K2SmMoO4(PO4) (Ibca): calculated and measured properties

Volume. Measurements give 16.41 Å³/atom (298 K, diffraction). Calculations give 16.41 Å³/atom with DFT (r2SCAN).